Computed values

tetragonal NaNbO3 (space group P4/mbm), -1% biaxial strain in the (100) plane by DFT (PBEsol) -> volume 11.7 Å³ per atom [measured: unstrained NaNbO3 (Pbcm): volume = 11.89 Å³/atom (diffraction)]
ordered Cd0.2Zn0.8S (space group P3m1), biaxially strained by -1% in the (0001) plane by DFT (PBEsol) -> volume 20.0 Å³ per atom
GeSi7C7Sn (space group P3m1) by GFN1-xTB (tight binding) -> volume 12.6 Å³ per atom
orthorhombic arsenic, pressure: 2 GPa by optB88-vdW -> volume 23.6 Å³ per atom [measured: As (Cmce) at ambient pressure: volume = 22.43 Å³/atom (diffraction)]
GaBNP (space group P-6m2), +2.4% biaxial strain in the (0001) plane by CHGNet 0.3.0+D3(BJ) (machine-learned potential) -> volume 15.2 Å³ per atom
In4P2AsSb (space group P-4m2) by MACE-MPA-0 (machine-learned potential) -> volume 29.6 Å³ per atom
Na2V9O19 (space group C2/m) by PBE+U -> volume 11.8 Å³ per atom
MnTi2O4 (space group Fd-3m), +1% uniaxial strain along [001] by PET-OMat-S (machine-learned potential) -> volume 11.6 Å³ per atom
Li4LaNbN4 (space group P2/m) by DFT (PBEsol) -> volume 11.1 Å³ per atom
LaScAl2O6 (space group R32) by DFT-LDA -> volume 9.9 Å³ per atom
TaVO5 (space group Pnma), biaxially strained by -2.4% in the (001) plane by DFT (PBEsol) -> volume 16.2 Å³ per atom [measured: unstrained TaVO5 (Pnma): volume = 16.19 Å³/atom (diffraction)]
Cu2HOI (space group Pnma), pressure: 16 GPa by DFT (r2SCAN) -> volume 12.4 Å³ per atom